crystal	symmetry	case	observed	theory	average volume per atom [Å3/atom]
Sc2MoB6	P6/mmm	-	-	DFT-LDA	8.9
Sn2SeTe	Pmmn	-	-	DFT (r2SCAN)	29.7
TaNbPt2Au8	C2/m	-	-	DFT (r2SCAN)	17.1
radium gold indium oxide Ra2AuInO4	P4/mmm, #123	-	-	hybrid DFT (HSE06)	19.0
HfSnS4	P-3m1	+0.5% biaxial strain in the (0001) plane	-	PET-OMAD-S+D3(BJ) (machine-learned potential)	20.8
LiCa2AsO	P4/mmm, #123	-	-	DFT (PBEsol)	17.5
ErMnFe4 intermetallic	F-43m, #216	-	-	PET-OMat-S (machine-learned potential)	13.8
SnSi3	Cm	-1.5% biaxial strain in the (001) plane	-	GFN1-xTB (tight binding)	23.7
potassium sodium tantalum oxide KNaTa2O6	Fm-3m, #225	-	-	DFT (r2SCAN)	12.5
Ba2ScTaO6	P4/mmm	-	-	SevenNet-0 (machine-learned potential)	14.4
BaGaN	P4/nmm	-	-	MACE-MPA-0 (machine-learned potential)	22.7
zirconium niobium titanium silicide Zr2NbTiSi4	Pm, #6	-	-	MS-B86bl	16.4
MgZn5Te6	P3m1	-	-	PET-OMat-S (machine-learned potential)	30.4
CdRhNiPb intermetallic	F-43m, #216	-	-	DFT (PBEsol)	16.3
ordered HgS0.5Se0.5	P-4m2, #115	-	-	DFT (r2SCAN)	27.8
lithium lead nitride LiPbN	P6_3mc, #186	-	-	mBEEF	16.9
Cu3Au-type TiIr3	-	biaxial ε_∥ = -2%, (111) plane	unstrained TiIr3 (Pm-3m): volume 14.36 Å³/atom (diffraction)	DFT (r2SCAN)	13.8
titanium niobium cobalt silicide TiNbCoSi2	I-4m2, #119	5 GPa	-	SevenNet-0 (machine-learned potential)	14.7
barium calcium cadmium sulfide BaCaCdS3	Cmcm, #63	-	-	SevenNet-l3i5 (machine-learned potential)	26.7
CuGa2AsS2	I-4m2	-1% uniaxial strain along [100]	-	HISS	19.8
InAl3P3Bi	P3m1, #156	1.5 GPa	-	N12	23.0
ordered GaP0.6Sb0.4	R3m, #160	+1.6% axial strain in the [11-20] direction	-	hybrid DFT (HSE06)	23.9
KMgPCl6	P312, #149	-	-	DFT (PBEsol)	26.9
titanium vanadium molybdenum carbide Ti6VMoC4	R3m, #160	-	-	DFT (r2SCAN)	12.7
Sr6Ir3ZnCd2 intermetallic	Cm, #8	-	-	DFT (r2SCAN)	34.9
potassium sodium phosphide KNa2P	Pmmn, #59	-	-	DFT-LDA	26.2
ZrTiGe2O8	Immm, #71	-	-	rigid-ion Morse (force field)	10.5
Rh4Sn7Pb intermetallic	P-43m, #215	-	-	MACE-MPA-0 (machine-learned potential)	22.1
In4Al3As2Sb5	R3m, #160	-	-	hybrid DFT (HSE06)	30.6
rubidium copper iodide Rb3CuI2	Immm, #71	-	-	DFT (r2SCAN)	48.8
Au3NbTe4	P-43m	-	-	TM	29.3
platinum aluminum gallium germanide Pt4AlGa3Ge4	P-43m, #215	-	-	r²SCAN+SOC	17.5